Simulation summary

InScO3 (R3c); DFT-PBEsol; a-axis length 5.410 Å; cell parameter along the c axis 14.44 Å; mass density 5.657 g/cc; mean nearest-neighbour distance 2.074 Å; minimum first-shell distance around Sc 2.061 Å; longest Sc bond length in the first coordination shell 2.194 Å
PbSiP2 (R3m), at 4 GPa; PBE+D3(BJ) (remark: doubtful: the k-mesh, or the interpolation on it, may be too coarse); lowest zone-centre optic mode frequency (negative when imaginary) 33.23 cm-1
ordered AlP0.5As0.5 (P3m1), +3% biaxial strain in the (0001) plane; MACE-MPA-0 (machine-learned potential); average volume per atom 23 A^3/atom
magnesium monosulfide (P6_3mc); MACE-MPA-0+D3(BJ) (machine-learned potential); average volume per atom 22 A^3/atom [observed: MgS (Fm-3m): volume = 17.61 Å³/atom (diffraction)]
ZrPdS4 (P2/m), +2.4% biaxial strain in the (100) plane; rVV10; lowest zone-centre optic mode frequency (negative when imaginary) -68.07 cm-1
CaPd2Cd (Fm-3m); DFT-PBEsol; a-axis length 6.647 Å; mass density 8.261 g/cc; mean nearest-neighbour distance 2.878 Å
ordered In0.5Ga0.5Se (R3m); WC; computed band-gap energy 0.2 eV
MgBe2N2 (P-3m1); DFT (LDA); VRH shear modulus G 185.0 GPa; polycrystalline Young's modulus (Hill) 426.8 GPa; C11 475.9 GPa; C12 76.30 GPa; C13 73.88 GPa
ordered GaSe0.75S0.25 (P3m1); PET-MAD-S 1.6+D3(BJ) (machine-learned potential); average volume per atom 24 A^3/atom
WMoSe2Te2 (P-6m2), -2% uniaxial strain along [11-20]; rev-vdW-DF2; computed Eg^dir 0.901 eV
TiSSe, 2D sheet, on the lattice of SnSSe; hybrid DFT (HSE06); computed Eg^dir 1.121 eV
ReMoO5 (Cc), at 8 GPa; DFT (r2SCAN) (remark: doubtful: the average over energy may be far from the value at the Fermi level itself, and can even change the other way); N(E) within ~0.4 eV of EF 0.361 states/eV per atom
bct elemental tin (I4/mmm); PET-OMat-S (machine-learned potential); C11 52.21 GPa; C12 57.71 GPa; C13 34.93 GPa; C33 57.18 GPa; C44 6.18 GPa
MoSeTe (R3m); DFT-PBEsol; conduction-band effective mass 0.48 m₀
HfTi6C7 (R-3m); GFN1-xTB (tight binding); average volume per atom 10 A^3/atom
W2Se (P4/nmm); PBE+D3(BJ); computed band-gap energy 0.0 eV